{"compound": "cubic Cu2Se", "method": "DFT (PBE)", "volume [Å³/atom]": 16.7, "observed": "Cu2Se (F-43m): volume = 16.60 Å³/atom (diffraction)"}